We ran WC on Rh$_5$Cu intermetallic [P4/mmm] (at 4 GPa) and found that its D(E) averaged from about 0.2 eV below to about 0.2 eV above E$_F$ is 1.286 states/eV per atom.
We ran r2SCAN on the indium arsenide In$_2$As [P6$_3$/mmc] and found that its ρ is 7.066 g/cc, its ⟨d$_{NN}$⟩ is 3.021 angstrom, its unit-cell parameter a is 5.137 angstrom, its c is 6.264 angstrom and its average As-site bond length (11 nearest neighbors) is 3.208 angstrom.
Experimentally, unstrained KNbO3 (orthorhombic perovskite, Amm2) has a highest zone-centre phonon of 600 cm⁻¹ (ceramic, 300 K, Raman). We ran optB88-vdW on KNbO3 [P4mm] (-3% uniaxial strain along [001]) (remark: doubtful; without LO-TO splitting) and found that its maximum zone-center phonon frequency (no LO-TO splitting) is 535 cm-1.
When HfNi$_2$Ga intermetallic [Fm-3m] is calculated with MS-B86bl, the D(E) averaged from about 0.2 eV below to about 0.2 eV above E$_F$ is 0.685 states/eV per atom and the Fermi velocity averaged over the Fermi surface is 3.695 10⁵ m/s.
We ran PET-OMAD-S+D3(BJ) (machine-learned potential) on ordered SrTa$_{0.5}$Nb$_{0.5}$F$_7$ [Pm] (-0.75% biaxial strain in the (001) plane) and found that its volume per atom is 12.7 Å^3/atom.
When the barium nitride BaN$_2$ [C2/c] is calculated with r2SCAN, the room-temperature resistivity is 14.7 μΩ cm.
When Ac1 O6 S1 Sc1 [P312] is calculated with r²SCAN+D3(BJ), the volume per atom is 12.8 Å^3/atom.
In the lab, Pd2Si (P-62m) shows a resistivity of 30 μΩ cm. When the palladium silicide Pd$_2$Si [P4/nmm] is calculated with r2SCAN (remark: doubtful), the room-temperature resistivity is 20.0 μΩ cm.
When BeZnSi2SbP3 [P1] is calculated with r2SCAN (remark: doubtful), the effective mass of electrons is 0.36 m₀.
We ran r2SCAN on MgZnTe2 [P-4m2] (+2.4% uniaxial strain along [001]) and found that its volume per atom is 31.3 Å^3/atom.
We ran LDA on ZrRh$_2$Cu intermetallic [Fm-3m] and found that its formation energy per atom is -0.53 eV per atom.
When HgZn3S3Se [R3m] is calculated with B3LYP, the lowest ω$_{opt}$(Γ) (< 0 if imaginary) is 31.76 cm-1.
In the lab, Li2AgAl (F-43m) shows a volume of 16.00 Å³/atom (diffraction). When Li$_2$AgAl intermetallic [F-43m] is calculated with rev-vdW-DF2, the volume per atom is 15.6 Å^3/atom.
We ran MACE-MPA-0 (machine-learned potential) on Bi4 Ga7 P2 Sb1 [R3m] and found that its lowest ω$_{opt}$(Γ) (< 0 if imaginary) is 19.76 cm-1.
When MoTa2W3 [Cmm2] is calculated with WC, the D(E) averaged from about 0.2 eV below to about 0.2 eV above E$_F$ is 0.520 states/eV per atom.
We ran PBEsol on ordered BaGe$_{1.5}$Sn$_{0.5}$ [Pmm2] and found that its formation energy per atom is -0.53 eV per atom.
We ran r2SCAN on ordered Hf$_{0.75}$Zr$_{0.25}$VGe [I4mm] and found that its formation energy per atom is -0.71 eV per atom.
We ran PBEsol on O1 Sr1 Te1 Zn1 [P6$_3$mc] (-1.5% biaxial strain in the (10-10) plane) and found that its calculated VBM–CBM gap is 1.92 eV.
When PbCl2 (Pnma) is measured, the band gap is 4.86 eV (probably a direct gap, at an unstated temperature, from optical spectra, on microcrystals embedded in NaCl). When the lead chloride PbCl$_2$ [P2$_1$/m] is calculated with DSH, the calculated smallest valence-to-conduction band gap at the same k-point is 5.679 eV.
We ran vdW-DF3-opt2 on LaNiZn [P4/nmm] (on the lattice of LaNiAl) and found that its D(E) averaged from about 0.2 eV below to about 0.2 eV above E$_F$ is 1.052 states/eV per atom.
We ran r2SCAN on beta-TeO$_3$ (-2% biaxial strain in the (0001) plane) and found that its out-of-plane strain normal to (0001) is 1.262 %.
When ordered In$_{0.5}$Al$_{2.5}$N$_2$As [R3] is calculated with PBEsol, the B$_0$ is 103 GPa.
When ordered In$_{0.2}$Ga$_{0.4}$Al$_{0.4}$N [Cm] is calculated with r²SCAN+rVV10+SOC, the calculated VBM–CBM gap is 2.01 eV.
We ran mBJ on Ti3Pt3Ge2Pb [I-4m2] and found that its hole conductivity effective mass (directional harmonic mean) is 0.649 m₀.
When ScAgZnAl intermetallic [F-43m] (+3% biaxial strain in the (001) plane) is calculated with MACE-MPA-0 (machine-learned potential), the volume per atom is 17.5 Å^3/atom.
We ran HSE06 on LaAu$_2$Sn$_2$ intermetallic [P2$_1$/m] (remark: without LO-TO splitting) and found that its maximum zone-center phonon frequency (no LO-TO splitting) is 188 cm-1.
We ran HSE06 on C2 Sb1 Sn1 Zr4 [P-6m2] and found that its volume per atom is 17.8 Å^3/atom.
When Fe2 Ge1 Si1 Y1 [I4mm] (+1.5% biaxial strain in the (001) plane) is calculated with r2SCAN (remark: doubtful: it relaxed to a cell whose proportions differ from the given one's by over 8%), the volume per atom is 16.4 Å^3/atom.
When Al3 P1 Sb2 [P3m1] is calculated with PET-OMat-S (machine-learned potential), the lowest ω$_{opt}$(Γ) (< 0 if imaginary) is 44.20 cm-1.
When Br1 O3 Tl1 [R3m] is calculated with r2SCAN, the highest Γ-point phonon frequency of the simulation cell is 801.6 cm-1.
We ran r2SCAN on the bismuth gallium aluminum arsenide BiGa$_2$Al$_3$As$_6$ [P3m1] (on the lattice of InGa2Al3As6) and found that its calculated VBM–CBM gap is 0.42 eV.
We ran WC on MnFePtAl intermetallic [F-43m] and found that its formation energy per atom is -0.41 eV per atom.